First-principles data

zinc-blende indium antimonide | DFT (PBE) | shear modulus (Hill average): 19.08 GPa | Young's modulus (Hill average): 48.79 GPa | elastic constant C11: 53.68 GPa | elastic constant C12: 28.19 GPa | elastic constant C44: 25.01 GPa | Poisson's ratio (Hill average): 0.278; vs experimental value: shear modulus 23 GPa (isotropic average), Young's modulus 61.9 GPa (zincblende, isotropic polycrystal average), C11 66.52 GPa, C12 36.7 GPa (single crystal, 298 K, adiabatic), C44 30.2 GPa (cubic ZnS structure), Poisson's ratio 0.298 (isotropic average of measured elastic constants)
FeNi3S8 in R-3 | PET-OMat-S (machine-learned potential) | shear modulus (Hill average): 65.28 GPa | Young's modulus (Hill average): 163.6 GPa | elastic constant C11: 199.3 GPa | elastic constant C12: 68.85 GPa | elastic constant C13: 64.01 GPa | elastic constant C33: 202.2 GPa
Cd3SeTe2 in P3m1 | Stillinger-Weber (force field) | shear modulus (Hill average): 22.73 GPa | Young's modulus (Hill average): 58.55 GPa | elastic constant C11: 78.49 GPa | elastic constant C12: 31.13 GPa | elastic constant C13: 28.19 GPa | elastic constant C33: 81.84 GPa
LaO6Ti2Y in P4/mmm | MACE-MPA-0 (machine-learned potential) | shear modulus (Hill average): 77.52 GPa | Young's modulus (Hill average): 207.1 GPa | elastic constant C11: 354.3 GPa | elastic constant C12: 144.1 GPa | elastic constant C13: 133.1 GPa | elastic constant C33: 362.1 GPa
Ba2O6SnTi in P4/mmm, using the Sr2TiSnO6 cell parameters | MACE-MPA-0 (machine-learned potential) | shear modulus (Hill average): 112.6 GPa | Young's modulus (Hill average): 284.5 GPa | elastic constant C11: 348.0 GPa | elastic constant C12: 122.1 GPa | elastic constant C13: 124.6 GPa | elastic constant C33: 363.8 GPa
Sc3AlN4 in R-3m | DFT (PBE) | shear modulus (Hill average): 144.4 GPa | Young's modulus (Hill average): 351.8 GPa | elastic constant C11: 415.6 GPa | elastic constant C12: 117.5 GPa | elastic constant C13: 87.96 GPa
Ga3P2As in Imm2, on the lattice of In3P2As | DFT (PBEsol) | shear modulus (Hill average): 33.64 GPa | Young's modulus (Hill average): 65.75 GPa | Poisson's ratio (Hill average): -0.023 | longitudinal speed of sound in a polycrystal: 4.252 km/s | transverse speed of sound in a polycrystal: 3.040 km/s | elastic Debye temperature: 329.4 K
manganese gallium nitride in Pm-3m | PET-OMat-S (machine-learned potential) | shear modulus (Hill average): 71.46 GPa | Young's modulus (Hill average): 185.4 GPa | elastic constant C11: 269.9 GPa | elastic constant C12: 93.56 GPa | elastic constant C44: 62.07 GPa | Poisson's ratio (Hill average): 0.297
Nb4AsP3 in Cc, Cc order with 50% unlike pairs | PET-MAD-S 1.6 (machine-learned potential) | shear modulus (Hill average): 96.05 GPa | Young's modulus (Hill average): 241.7 GPa | highest zone-centre vibration of the computed cell: 378.1 cm⁻¹ | energy relative to the C2 order: -1.124 meV/atom
Ba2O6PbTi in P4/mmm | MACE-MPA-0 (machine-learned potential) | shear modulus (Hill average): 69.61 GPa | Young's modulus (Hill average): 175.7 GPa | elastic constant C11: 218.3 GPa | elastic constant C12: 74.49 GPa | elastic constant C13: 74.49 GPa | elastic constant C33: 225.0 GPa
Sn5GeSi2 in Cm | PET-OMat-S (machine-learned potential) | shear modulus (Hill average): 27.71 GPa | Young's modulus (Hill average): 68.65 GPa | Poisson's ratio (Hill average): 0.238 | Vickers hardness (empirical estimate): 4.185 GPa | longitudinal speed of sound in a polycrystal: 4.059 km/s | transverse speed of sound in a polycrystal: 2.378 km/s
CoFe14Ni in Cmmm | EAM (force field) | shear modulus (Hill average): 75.52 GPa | Young's modulus (Hill average): 197.4 GPa | Poisson's ratio (Hill average): 0.307 | longitudinal speed of sound in a polycrystal: 5.824 km/s | transverse speed of sound in a polycrystal: 3.073 km/s | elastic Debye temperature: 450.9 K
AlGaO6Sc2 in P-6m2 | SevenNet-l3i5 (machine-learned potential) | shear modulus (Hill average): 85.61 GPa | Young's modulus (Hill average): 222.7 GPa | elastic constant C11: 287.5 GPa | elastic constant C12: 143.7 GPa | elastic constant C13: 136.8 GPa | elastic constant C33: 267.2 GPa
LaNi2Rh2Sm in Imm2 | PET-OMat-S (machine-learned potential) | shear modulus (Hill average): 39.29 GPa | Young's modulus (Hill average): 106.0 GPa
CoCuOS in Cm | PET-OMat-S (machine-learned potential) | shear modulus (Hill average): 26.30 GPa | Young's modulus (Hill average): 72.70 GPa | highest zone-centre vibration of the computed cell: 469.3 cm⁻¹ | Poisson's ratio (Hill average): 0.382 | longitudinal speed of sound in a polycrystal: 5.352 km/s | transverse speed of sound in a polycrystal: 2.337 km/s
wurtzite zinc sulfide | DFT-LDA | shear modulus (Hill average): 36.71 GPa | Young's modulus (Hill average): 96.48 GPa | elastic constant C11: 137.8 GPa | elastic constant C12: 65.88 GPa | elastic constant C13: 51.72 GPa; vs experimental value: shear modulus 33.3 GPa (single crystal), Young's modulus 87.3 GPa (single crystal), C11 122 GPa (single crystal, ultrasonic), C12 59 GPa (single crystal, ultrasonic), C13 50.9 GPa
rhombohedral antimony selenide | DFT-LDA | shear modulus (Hill average): 29.86 GPa | Young's modulus (Hill average): 74.12 GPa | elastic constant C11: 103.0 GPa | elastic constant C12: 29.18 GPa | elastic constant C13: 30.72 GPa | elastic constant C33: 57.50 GPa
Ba2FeNbO6 in P4/mmm | CHGNet 0.3.0 (machine-learned potential) | shear modulus (Hill average): 62.33 GPa | Young's modulus (Hill average): 161.2 GPa | elastic constant C11: 247.8 GPa | elastic constant C12: 90.41 GPa | elastic constant C13: 83.00 GPa | elastic constant C33: 176.1 GPa
Ge2SSe in R-3m | PET-MAD-S 1.6 (machine-learned potential) | shear modulus (Hill average): 35.82 GPa | Young's modulus (Hill average): 88.96 GPa | elastic constant C11: 102.9 GPa | elastic constant C12: 26.95 GPa | elastic constant C13: 42.63 GPa | elastic constant C33: 86.67 GPa
Co3Pb2 in R-3m | PET-OMat-S (machine-learned potential) | shear modulus (Hill average): 25.96 GPa | Young's modulus (Hill average): 68.97 GPa | elastic constant C11: 115.1 GPa | elastic constant C12: 65.67 GPa | elastic constant C13: 41.20 GPa | elastic constant C33: 89.40 GPa
NbZr2O6 in P-3m1 | MACE-MPA-0 (machine-learned potential) | shear modulus (Hill average): 86.60 GPa | Young's modulus (Hill average): 232.8 GPa | elastic constant C11: 362.4 GPa | elastic constant C12: 161.5 GPa | elastic constant C13: 219.9 GPa | elastic constant C33: 310.4 GPa
C2CdS6Zn in R-3 | PET-OMat-S (machine-learned potential) | shear modulus (Hill average): 15.49 GPa | Young's modulus (Hill average): 42.18 GPa | elastic constant C11: 94.55 GPa | elastic constant C12: 48.40 GPa | elastic constant C13: 34.59 GPa | elastic constant C33: 55.75 GPa
Si4Ti3Zr in Cmc2_1 | MACE-MPA-0 (machine-learned potential) | shear modulus (Hill average): 86.82 GPa | Young's modulus (Hill average): 216.8 GPa | Poisson's ratio (Hill average): 0.249 | longitudinal speed of sound in a polycrystal: 7.493 km/s | transverse speed of sound in a polycrystal: 4.334 km/s | elastic Debye temperature: 573.3 K
silicon-XII | DFT-LDA (remark: doubtful) | shear modulus (Hill average): 69.80 GPa | Young's modulus (Hill average): 166.2 GPa | Poisson's ratio (Hill average): 0.191 | Vickers hardness (empirical estimate): 10.54 GPa | longitudinal speed of sound in a polycrystal: 8.262 km/s | transverse speed of sound in a polycrystal: 5.109 km/s; vs experimental value: Si (Fd-3m): shear modulus 64.5 GPa, Vickers hardness 12 GPa, longitudinal speed of sound 9.04 km/s, transverse speed of sound 5.84 km/s (approximate); Si (diamond cubic, Fd-3m): Poisson's ratio 0.28 (300 K, (100) orientation); Si (phase not stated): Young's modulus 160 GPa (membrane material)
MoN4Ti3 in Cmmm | PET-OMat-S (machine-learned potential) | shear modulus (Hill average): 128.4 GPa | Young's modulus (Hill average): 335.2 GPa | Poisson's ratio (Hill average): 0.305 | longitudinal speed of sound in a polycrystal: 8.526 km/s | transverse speed of sound in a polycrystal: 4.513 km/s | elastic Debye temperature: 703.4 K
BiSbSe3 in R3m | PBE+D3 | shear modulus (Hill average): 22.45 GPa | Young's modulus (Hill average): 55.07 GPa | elastic constant C11: 87.11 GPa | elastic constant C12: 22.80 GPa | elastic constant C13: 19.70 GPa | elastic constant C33: 34.57 GPa
Co3Fe in Pm-3m | PET-OMat-S (machine-learned potential) | shear modulus (Hill average): 76.07 GPa | Young's modulus (Hill average): 200.4 GPa | elastic constant C11: 234.8 GPa | elastic constant C12: 156.7 GPa | elastic constant C44: 118.6 GPa | Poisson's ratio (Hill average): 0.317
ErFeNiSi2 in I-4m2 | MACE-MPA-0 (machine-learned potential) | shear modulus (Hill average): 75.51 GPa | Young's modulus (Hill average): 190.7 GPa | elastic constant C11: 231.2 GPa | elastic constant C12: 63.24 GPa | elastic constant C13: 102.7 GPa | elastic constant C33: 208.2 GPa
gallium phosphide in F-43m, using the InP cell parameters | MACE-MPA-0 (machine-learned potential) | shear modulus (Hill average): 27.47 GPa | Young's modulus (Hill average): 53.02 GPa | elastic constant C11: 47.91 GPa | elastic constant C12: 0.81 GPa | elastic constant C44: 30.45 GPa | Poisson's ratio (Hill average): -0.035; vs experimental value: unstrained GaP (zincblende, F-43m): shear modulus 58 GPa (isotropic polycrystal average), Young's modulus 142.9 GPa (isotropic polycrystal average), Poisson's ratio 0.307
AlNP2Sb2 in P3m1 | MACE-MPA-0 (machine-learned potential) (remark: doubtful: it relaxed to a cell whose proportions differ from the given one's by over 8%) | shear modulus (Hill average): 18.49 GPa | Young's modulus (Hill average): 49.81 GPa | elastic constant C11: 104.8 GPa | elastic constant C12: 60.77 GPa | elastic constant C13: 18.83 GPa | elastic constant C33: 92.66 GPa
AlCo2Fe in Cmcm | EAM (force field) | shear modulus (Hill average): 57.59 GPa | Young's modulus (Hill average): 152.2 GPa | highest zone-centre vibration of the computed cell: 364.1 cm⁻¹ | energy relative to the Cmmm order with 50% unlike pairs: 1.368 meV/atom
Fe2CoNi in P4/mmm | PET-OMat-S (machine-learned potential) (remark: doubtful: it relaxed to a cell whose proportions differ from the given one's by over 8%) | shear modulus (Hill average): 63.06 GPa | Young's modulus (Hill average): 168.1 GPa | elastic constant C11: 240.3 GPa | elastic constant C12: 90.23 GPa | elastic constant C13: 161.5 GPa | elastic constant C33: 224.1 GPa